Calculated properties

r²SCAN gives antifluorite Rb2O a mean atomic volume of 26 Å³/atom. In experiments on Rb2O (Fm-3m), the volume is 25.52 Å³/atom (diffraction).
HSE06 gives ordered ZnSe0.2S0.8 (space group I-4) a mean atomic volume of 21 Å³/atom.
GGA-PBEsol predicts that TaO (space group Pm-3m) has a B_0 of 284 GPa.
r2SCAN+rVV10 predicts that Ca2TeSe (space group R3m) has a computed direct band gap of 3.01 eV.
r²SCAN predicts that the RbLaSe4 (0 0 1) surface (space group P4/nbm) has a surface energy γ of 0.3 J/m2.
r²SCAN predicts that orthorhombic CdP2 has a B_0 of 62 GPa.
r2SCAN+rVV10 gives Sc2MoO6 (space group P42/mnm) a density of 4.48 g cm⁻³, an energy above the convex hull of competing phases of 24 meV atom⁻¹ and a cohesive energy of 6.61 eV/atom.
r²SCAN predicts that the (311) surface of TaNb12In3 (space group Fm-3) has a surface energy γ of 2.2 J/m2.